Within DFT-PBE, InAuBr2 (P3m1) (remark: doubtful) is found to have a near-Fermi-level density of states (DOS, window half-width ≈ 0.2 eV) of 0.080 states/eV per atom.
Within DFT-PBEsol, B2 RhAl (Pm-3m) is found to have a near-Fermi-level density of states (DOS, window half-width ≈ 0.2 eV) of 0.276 states/eV per atom and an average Fermi velocity of 5.633 10⁵ m/s.
WC-type NbN was studied in AM05, where its near-Fermi-level density of states (DOS, window half-width ≈ 0.2 eV) equals 0.118 states/eV per atom, its Drude ħω_p (rms average over x, y and z) equals 1.686 eV, its basal-plane Drude plasma energy ħω_p equals 1.780 eV, its c-axis unscreened plasma energy equals 1.480 eV, its bulk resistivity × MFP, directional mean equals 55.90 10⁻¹⁶ Ω m² and its ρλ figure of merit for basal-plane transport equals 50.77 10⁻¹⁶ Ω m². In experiments on NbN (Fm-3m), the plasma energy is 8.89 eV (film, Drude-Lorentz fit to a published dielectric function), the plasma energy is 10.6 eV (film, ellipsometry) and the plasma energy is 9.15 eV (film, Drude-Lorentz fit to a published dielectric function).
Within DFT-PBEsol, Li3Ag (I4/mmm) is found to have a near-Fermi-level density of states (DOS, window half-width ≈ 0.2 eV) of 0.364 states/eV per atom, an arithmetic mean of the Voigt and Reuss shear moduli of 11.38 GPa, a VRH Young's modulus of 30.14 GPa, an elastic modulus C11 of 38.46 GPa, an elastic modulus C12 of 20.07 GPa and an elastic modulus C13 of 26.83 GPa.
Within DFT-PBEsol, hcp Ti (+0.8% biaxial strain in the (0001) plane) is found to have a near-Fermi-level density of states (DOS, window half-width ≈ 0.2 eV) of 1.069 states/eV per atom, an average Fermi velocity of 2.741 10⁵ m/s, an energy relative to the unstrained structure of 0.662 meV/atom and a mean in-plane stress σ∥ (positive = tensile) of 1.552 GPa.
Within r2SCAN+rVV10, infinite-layer CaCuO2 is found to have a near-Fermi-level density of states (DOS, window half-width ≈ 0.2 eV) of 0.178 states/eV per atom and an average Fermi velocity of 6.678 10⁵ m/s.
Within DFT-PBE, NiAg2Al5 (Pmm2) (-1.2% biaxial strain in the (001) plane) is found to have a near-Fermi-level density of states (DOS, window half-width ≈ 0.2 eV) of 0.380 states/eV per atom.
Within RPBE, HfZr2N3 (P-3m1) (-3% biaxial strain in the (0001) plane) is found to have a near-Fermi-level density of states (DOS, window half-width ≈ 0.2 eV) of 0.284 states/eV per atom.
NiGa4 (I4/mmm) was studied in DFT-PBEsol, where its near-Fermi-level density of states (DOS, window half-width ≈ 0.2 eV) equals 0.416 states/eV per atom.
A 2D slab of FeSe (-2% uniaxial strain along a shortest lattice vector) was studied in DFT (LDA) (remark: doubtful), where its near-Fermi-level density of states (DOS, window half-width ≈ 0.2 eV) equals 0.674 states/eV per atom, its energy relative to the unstrained structure equals 2.179 meV/atom and its uniaxial stress (tension positive) equals -1.143 N/m.
Within DFT-PBEsol, NaIn3 (Pm-3m) (remark: doubtful: the k-mesh, or the interpolation on it, may be too coarse) is found to have a near-Fermi-level density of states (DOS, window half-width ≈ 0.2 eV) of 0.499 states/eV per atom.
Within DFT-PBE, W3Ge2Si4 (Cm) (+2.25% biaxial strain in the (001) plane) is found to have a near-Fermi-level density of states (DOS, window half-width ≈ 0.2 eV) of 0.199 states/eV per atom, an energy relative to the unstrained structure of 19.48 meV/atom and a mean in-plane stress σ∥ (positive = tensile) of 9.252 GPa.
Within DFT-r2SCAN, Co3Ni (Pm-3m) is found to have a near-Fermi-level density of states (DOS, window half-width ≈ 0.2 eV) of 0.768 states/eV per atom, an average Fermi velocity of 3.665 10⁵ m/s, a spin polarisation of the electronic states near the Fermi level of -68.91 % and a max. atomic spin moment ms of 1.907 μ_B.
ZrSi (Fm-3m) was studied in LDA+SOC, where its near-Fermi-level density of states (DOS, window half-width ≈ 0.2 eV) equals 0.249 states/eV per atom and its average Fermi velocity equals 4.082 10⁵ m/s.
SbAlPAs (Pmm2) was studied in DFT-PBE, where its near-Fermi-level density of states (DOS, window half-width ≈ 0.2 eV) equals 0.264 states/eV per atom and its average Fermi velocity equals 5.621 10⁵ m/s.
Within DFT-PBEsol, Fe5Co3Pt2 (P4/mmm) is found to have a near-Fermi-level density of states (DOS, window half-width ≈ 0.2 eV) of 0.785 states/eV per atom, a spin polarisation of the electronic states near the Fermi level of -56.40 % and a max. atomic spin moment ms of 2.941 μ_B.
Within DFT-r2SCAN, TaVMoSi6 (P2) (-1.2% biaxial strain in the (001) plane) is found to have a near-Fermi-level density of states (DOS, window half-width ≈ 0.2 eV) of 0.344 states/eV per atom.
Within DFT-PBEsol, NiSi (Pnma) (on the lattice of NiGe) is found to have a near-Fermi-level density of states (DOS, window half-width ≈ 0.2 eV) of 0.279 states/eV per atom.
Within SCAN, B2 NbRu (Pm-3m) is found to have a near-Fermi-level density of states (DOS, window half-width ≈ 0.2 eV) of 1.520 states/eV per atom and an average Fermi velocity of 3.474 10⁵ m/s.
Ti3IrSi4 (Pm) (-0.75% uniaxial strain along [100]) was studied in DFT-r2SCAN, where its near-Fermi-level density of states (DOS, window half-width ≈ 0.2 eV) equals 0.512 states/eV per atom, its energy relative to the unstrained structure equals 0.630 meV/atom and its axial stress under uniaxial loading (tensile positive) equals -1.696 GPa.
Within DFT-PBEsol, BaSrIrO4 (I4mm) (-3% biaxial strain in the (001) plane) is found to have a near-Fermi-level density of states (DOS, window half-width ≈ 0.2 eV) of 0.494 states/eV per atom and a mean in-plane stress σ∥ (positive = tensile) of -12.26 GPa.
HfMoCN (R3m) was studied in DFT-PBE, where its near-Fermi-level density of states (DOS, window half-width ≈ 0.2 eV) equals 0.397 states/eV per atom and its average Fermi velocity equals 5.005 10⁵ m/s.
V3Sb2 (R-3m) (+2% biaxial strain in the (0001) plane) was studied in revTPSS, where its near-Fermi-level density of states (DOS, window half-width ≈ 0.2 eV) equals 0.906 states/eV per atom.
Within optB88-vdW, NaAs (P4/mmm) is found to have a near-Fermi-level density of states (DOS, window half-width ≈ 0.2 eV) of 0.343 states/eV per atom and an average Fermi velocity of 10.31 10⁵ m/s.